(0001) Co2Fe surface in P-3m1, 18.2 Å thick film | PBE+D2 | total magnetic moment per atom: 1.93 Bohr magnetons per atom
LiMgMn3O8Zn in R3m | DFT-PBEsol | total magnetic moment per atom: 0.57 Bohr magnetons per atom
(010) GdScSi2 surface in Amm2, 12.5 Å thick film | DFT-r2SCAN | total magnetic moment per atom: 2.00 Bohr magnetons per atom
AgP2Se6V in C2 | rev-vdW-DF2 | total magnetic moment per atom: 0.20 Bohr magnetons per atom; vs experiment: saturation moment per atom = 0.15 μB (isothermal magnetization)
Cu2In2HfSnO8 in Imm2 | DFT-PBEsol | total magnetic moment per atom: 0.02 Bohr magnetons per atom
(111) GdPt3 surface in Pm-3m, 9.4 Å thick film | DFT-PBEsol | total magnetic moment per atom: 1.78 Bohr magnetons per atom
(100) CoNiRu surface in P21/m, 8.7 Å thick film | r²SCAN+rVV10 | total magnetic moment per atom: 1.17 Bohr magnetons per atom
Mn2V2O7 (manganese pyrovanadate) in C2/m, (110) surface, 15.0 Å thick film | DFT-PBEsol | total magnetic moment per atom: 0.91 Bohr magnetons per atom
(0001) rhombohedral vanadium sesquioxide surface, 7.1 Å thick film | DFT (LDA) | total magnetic moment per atom: 0.00 Bohr magnetons per atom
Se4SnV in P2/m | r²SCAN+D3(BJ) | total magnetic moment per atom: 0.18 Bohr magnetons per atom
Ni (nickel), slab model of the (111) surface, around 10 angstroms thick, outermost nickel swapped out for cobalt | DFT-PBEsol | total magnetic moment per atom: 1.06 Bohr magnetons per atom
(11-20) NiAs-type chromium antimonide surface, 7.9 Å thick film | DFT (LDA) | total magnetic moment per atom: 1.47 Bohr magnetons per atom